Simulation summary

| crystal | space group | system | experiment | functional | remark | calculated Eg [eV] |
|---|---|---|---|---|---|---|
| ordered Cd₀.₂₅Zn₀.₇₅O | P4̄m2 | (001) plane strained biaxially by -2.25% | Cd0.25Zn0.75O (alloy, P63mc): band gap = 2.46 eV (film, near-band-edge luminescence) | PBE0 | - | 2.45 |
| Mn₃GaVSe₈ | R3m | (0001) plane strained biaxially by -0.5% | - | HSE06 | doubtful | 0.00 |
| ordered Zn₀.₂₅Cd₀.₇₅S | Pm | - | - | mBJ | - | 2.81 |
| Sc₄PTeSeS | P2/m | - | - | BEEF-vdW | - | 0.00 |
| ZnGeSe3 | R-3 | - | - | HSE06 | - | 0.75 |
| AgSb₂Br₁₂ | P1̄ | (001) plane strained biaxially by +1.2% | - | HSE06+D3(BJ) | - | 0.00 |
| ordered Ba₀.₅Sr₀.₅ZrO₃ | R3m | pressurized to 5 GPa | - | PBEsol | - | 3.34 |
| zincblende InN | - | under +4.5% shear between [110] and [001] | unstrained InN (zincblende, F-43m): band gap = 0.61 eV (direct) | HSEsol | - | 0.44 |
| Sc₃Ni | Cmcm | (001) plane strained biaxially by -1.5% | - | PBEsol | - | 0.00 |
| ZnN₂O₆ | Pa3̄ | -2.4% axial strain along [110] at fixed cross-section | - | HSE06@PBE | - | 5.47 |
| Ga₂B₂P₃Sb | R3m | (0001) plane strained biaxially by +1.5% | - | HSE06 | - | 1.16 |
| Cs₂Rb₂KCuSb₂ | R3̄m | +2% biaxial strain in (101̄0), no Poisson relaxation | - | PBEsol | - | 0.65 |
| C3H20Cl2N2O5Pt | P-1 | at 2 GPa | - | rev-vdW-DF2 | - | 1.99 |
| SrLa₃Te₄ | Cmmm | - | - | HSE06 | - | 0.00 |
| Pd9AgBi2 | P4/mmm | - | - | r2SCAN+SOC | - | 0.00 |
| Pt₅Ni | P4/mmm | AFM stacking of FM (110) layers | - | PBEsol | - | 0.00 |
| Fe₃Co | Cmmm | - | - | PBEsol+DMFT | - | 0.00 |
| La₂NiCdO₆ | R3̄ | R3̄-type order, 57% pairs of dissimilar atoms | - | PBE0 | - | 3.13 |
| GeSi₄C | P3m1 | - | - | HSE06 | - | 0.00 |
| C₁₄H₁₄N₄O₆ | P1̄ | +3% axial strain along [100] at fixed cross-section | - | r2SCAN+D3(BJ) | - | 2.26 |
| Ti2N2O | P-3m1 | - | - | r2SCAN | - | 0.49 |
| ordered NbReSe₂.₅Te₁.₅ | P3m1 | - | - | HSE06 | - | 0.00 |
| Cd₂Pb₃O₈ | C2/m | - | - | HSE06 | - | 1.43 |
| VPd₅Te | P4/mmm | -1.5% [001] uniaxial strain | - | PBEsol | - | 0.00 |
| In₃Ga₃P₂As₄ | P3m1 | (112̄0) plane strained biaxially by +1.6% | - | r2SCAN | - | 0.17 |
| RbCuWO₄ | I4̄ | - | - | DD-r2SCANH | - | 4.27 |
| chalcopyrite CuGaSe₂ | - | (110) plane strained biaxially by -0.8% | unstrained CuGaSe2 (chalcopyrite, I-42d): band gap = 1.67 eV | HSE06 | - | 1.46 |
| BaCdPt | P4/nmm | +1.2% biaxial strain in the (001) plane | - | AM05 | - | 0.00 |
| GaSb₃S₃Te₃ | Pm | - | - | rev-vdW-DF2 | - | 0.00 |
| MnIr2In4 | R-3m | - | - | BEEF-vdW | not the ground state | 0.00 |
| Ru₄CoAu₄ | I4/mmm | (100) plane strained biaxially by -1.2% | - | HISS | - | 0.00 |
| PbI2 | Pnma | - | PbI2 (P-3m1): band gap = 2.3 eV | DD-RSH-CAM | - | 3.25 |